First-principles data

r²SCAN+rVV10 run on B2 PdCu finished: density of states within about 0.4 eV of the Fermi energy = 1.101 states/eV per atom
MACE-MPA-0 (machine-learned potential) run on platinum manganese (P4/mmm) finished: mean atomic volume = 15.0 Å^3/atom; vs lab value: volume 14.66 Å³/atom (diffraction)
HSE06 run on Al5 In1 (P4/mmm) finished: formation energy from the elements = 0.08 eV per atom
LDA run on Br1 Cl1 Fr2 K2 O1 (I4mm) finished: max. Γ phonon freq. (computed cell) = 279.9 cm⁻¹, Fr2K2OBr2–Fr2K2OCl2 mixing energy (I4/mmm endmembers as reference) = 1.641 meV atom⁻¹
r2SCAN run on Sc1 Zn1 Zr2 (I-4m2) finished: lowest ω_opt(Γ) (< 0 if imaginary) = -54.03 cm⁻¹
r2SCAN run on Cd1 Se4 Sn3 (P4/mmm), +3% [100]/[001] shear strain finished: mean distance to the closest neighbouring atom = 2.886 Å, shortest center-to-vertex distance in the Se coordination polyhedron = 2.829 Å, largest Se–ligand distance in the first coordination shell = 3.081 Å
r2SCAN run on Cu1 K1 Na2 O2 (I4/mmm) finished: mean atomic volume = 16.2 Å^3/atom
LDA run on Ge4 Se1 Te3 (Cmmm) (remark: without LO-TO splitting) finished: highest Γ-point phonon frequency = 183 cm⁻¹
r²SCAN+D3(BJ)-ATM run on rubidium bisulfide (P21/m), biaxial ε_∥ = -0.75%, (010) plane finished: E_strained − E_unstrained = 0.206 meV atom⁻¹, average in-plane stress (tensile positive) = -0.177 GPa
ωB97X run on Cs2Na2HfSe3S (P1) finished: calculated minimum vertical band gap = 7.777 eV
r2SCAN run on cubic double perovskite strontium aluminum tantalate, -2.4% uniaxial strain parallel to [001] finished: E_strained − E_unstrained = 6.091 meV atom⁻¹, tension-positive uniaxial stress = -7.146 GPa
r2SCAN run on Au1 Cu2 Zn5 (I4/mmm) (remark: doubtful) finished: phonon-induced electrical resistivity parallel to the basal plane at 300 K = 5.561 μΩ·cm, electron-phonon interaction constant lambda = 0.358, conduction-electron mean free path at 300 K = 16.61 nm
HSE06 run on Cd3 S1 Se2 (P3m1) finished: formation energy from the elements = -0.75 eV per atom
r²SCAN+SOC run on CsCaIrH6 (F-43m) finished: mean atomic volume = 14.4 Å^3/atom
PBEsol run on antiperovskite Cr3PtN finished: mean atomic volume = 10.9 Å^3/atom
PBEsol run on Y2HfN (Immm) finished: speed of sound (shear waves, polycrystal) = 2.545 km/s, elastic Debye temperature θ_D = 304.2 K